{"compound": "diamond cubic Si(110)", "space_group": "Fd3̄m, cubic", "system": "H-capped slab of thickness 7.7 Å", "method": "GGA-PBE", "z_max − z_min of the non-H nuclei in the slab [Å]": 5.761, "d_min (non-H atoms only) [Å]": 2.356}
{"compound": "In", "space_group": "Fm-3m", "system": "(001) surface, 16.4 Å film", "method": "GGA-PBE", "remark": "doubtful: it includes the strain energy of another functional's geometry", "surface formation energy [J m⁻²]": 0.37, "observed": "In (I4/mmm): mean surface energy 0.63 J/m² (generally measured just below the melting point)"}
{"compound": "WSSe", "space_group": "P-6m2", "system": "Bi substituting for W (next to 6 S), 1 in 8", "method": "optB88-vdW", "remark": "doubtful: it includes the strain energy of another functional's geometry", "substitution energy E_sub [eV]": 5.29}
{"compound": "M'-LuTaO4", "space_group": "P2/c", "system": "(010) surface, 5.4 Å film", "method": "GGA-PBEsol", "mean nearest-neighbour distance [Å]": 1.937, "geometric slab thickness excluding atomic radii [Å]": 4.506, "shortest interatomic distance [Å]": 1.840}
{"compound": "ordered W₀.₅Mo₀.₅GeSi", "space_group": "Amm2, orthorhombic", "method": "GGA-PBEsol", "near-Fermi-level density of states (DOS, window half-width ≈ 0.4 eV) [states/eV per atom]": 0.201}
{"compound": "FeS(001)", "space_group": "Pnma, orthorhombic", "system": "11.1 Å slab", "method": "r²SCAN", "remark": "doubtful: it includes the strain energy of another functional's geometry", "surface formation energy [J m⁻²]": 0.56}
{"compound": "Y2Sc3N5", "space_group": "I4/mmm", "method": "r²SCAN", "remark": "doubtful: it includes the strain energy of another functional's geometry", "ΔE_f [eV per atom]": -2.07}
{"compound": "ordered W₀.₅Mo₀.₅S₂", "space_group": "C2/m, monoclinic", "system": "sheet, number of layers: 2", "method": "PBE+D3(BJ)", "ionization energy [eV]": 5.37}
{"compound": "TaVWSi6", "space_group": "I4mm", "system": "(110) surface, 6.8 Å film", "method": "GGA-PBEsol", "calculated VBM–CBM gap [eV]": 0.00}
{"compound": "2H-SiC", "method": "PBE+rVV10L", "calculated VBM–CBM gap [eV]": 2.25, "observed": "band gap 3.33 eV (2H, indirect)"}
{"compound": "rock-salt ScS", "space_group": "Fm-3m", "method": "optB88-vdW", "near-Fermi-level density of states (DOS, window half-width ≈ 0.4 eV) [states/eV per atom]": 0.541}
{"compound": "awaruite (Ni₃Fe)", "method": "GGA-PBEsol", "volume per atom [Å³ per atom]": 10.6, "observed": "volume 11.14 Å³/atom (diffraction)"}
{"compound": "Rb₃Cs₃Cl₃IBr₂", "space_group": "Cmm2, orthorhombic", "method": "GGA-PBEsol", "ΔE_f [eV per atom]": -1.88}
{"compound": "Si₃GeSn₂(100)", "space_group": "Imm2, orthorhombic", "system": "H-capped slab of thickness 8.2 Å", "method": "GGA-PBE", "surface energy referenced to the bulk and molecular H₂ [J m⁻²]": 0.198}
{"compound": "GeCSi₆", "space_group": "Cm, monoclinic", "method": "GGA-PBEsol", "ΔE_f [eV per atom]": 0.18}
{"compound": "Sr2AuC", "space_group": "Cmcm", "system": "(001) surface, 7.5 Å film", "method": "GGA-PBE", "electron work function [eV]": 2.25}
{"compound": "CrB-type SrSi(001)", "space_group": "Cmcm, orthorhombic", "system": "10.1 Å slab", "method": "GGA-PBE", "electron work function [eV]": 2.89}
{"compound": "Ga₃SbAs₂(112̄0)", "space_group": "P3m1, trigonal", "system": "4.2 Å slab", "method": "HSEsol", "calculated VBM–CBM gap [eV]": 1.87}
{"compound": "NiCoSi₄(101)", "space_group": "P4/mmm, tetragonal", "system": "6.2 Å slab", "method": "BLYP", "remark": "doubtful", "near-Fermi-level density of states (DOS, window half-width ≈ 0.2 eV) [states/eV per atom]": 0.228}
{"compound": "Sr3CrN3", "space_group": "P63/m", "system": "(0001) surface, 13.1 Å film", "method": "GGA-PBE", "remark": "doubtful", "electron work function [eV]": 2.51}
{"compound": "ScSe", "system": "(110) film, ca. 12 Å thick, outermost selenium exchanged for tellurium", "method": "LDA", "electron work function [eV]": 3.81}
{"compound": "Ba2AgSb", "space_group": "Fm-3m", "system": "(110) surface, 11.6 Å film", "method": "GGA-PBEsol", "surface formation energy [J m⁻²]": 0.49}
{"compound": "Al₂Ga₂Sr(010)", "space_group": "Imm2, orthorhombic", "system": "4.5 Å slab", "method": "GGA-PBEsol", "near-Fermi-level density of states (DOS, window half-width ≈ 0.2 eV) [states/eV per atom]": 0.601}
{"compound": "SnSi₆Ge₇", "space_group": "C2, monoclinic", "system": "B at the Si position (B_Si) (site 3 of 3), 16.7% B doping", "method": "GGA-PBEsol", "length of lattice vector a [Å]": 12.24, "b-axis lattice constant [Å]": 5.501, "c [Å]": 8.731, "average distance from the dopant site to its 4 nearest neighbors [Å]": 2.108, "relative variation of the volume per atom [%]": -5.944}
{"compound": "Ga₃PAsSb", "space_group": "P3m1, trigonal", "method": "PET-OMat-S (machine-learned potential)", "volume per atom [Å³ per atom]": 24.8}
{"compound": "NiLaSi", "space_group": "I4₁md, tetragonal", "system": "neutral Si-on-Ni antisite defect (Si_Ni), cell size N_atoms = 30", "method": "GGA-PBE", "near-Fermi-level density of states (DOS, window half-width ≈ 0.4 eV) [states/eV per atom]": 0.783}
{"compound": "Li₂SiO₃", "space_group": "Cmc2₁, orthorhombic", "system": "neutral Li-on-Si antisite defect (Li_Si), cell size N_atoms = 48", "method": "LDA", "total spin moment per cell [μ_B]": 3, "largest local magnetic moment (spin contribution) [μ_B]": 0.882}
{"compound": "FePSe₃", "space_group": "R3̄, rhombohedral", "system": "sheet, number of layers: 3", "method": "LDA", "remark": "doubtful", "electron work function [eV]": 5.04}
{"compound": "Fe3CoB2", "space_group": "Fmm2", "system": "(110) surface, 8.8 Å film", "method": "LDA", "electron work function [eV]": 4.82}
{"compound": "SnSSe(110)", "space_group": "I4₁md, tetragonal", "system": "10.6 Å slab", "method": "r²SCAN", "remark": "doubtful: it includes the strain energy of another functional's geometry", "surface formation energy [J m⁻²]": 0.33}
{"compound": "tetragonal SnBaF₄", "method": "PBE0@PBE", "calculated direct band gap [eV]": 5.170}
{"compound": "ordered Hf₀.₅Zr₀.₅O₂(010)", "space_group": "P2₁/m, monoclinic", "system": "7.2 Å slab", "method": "GGA-PBE", "calculated direct band gap [eV]": 3.602}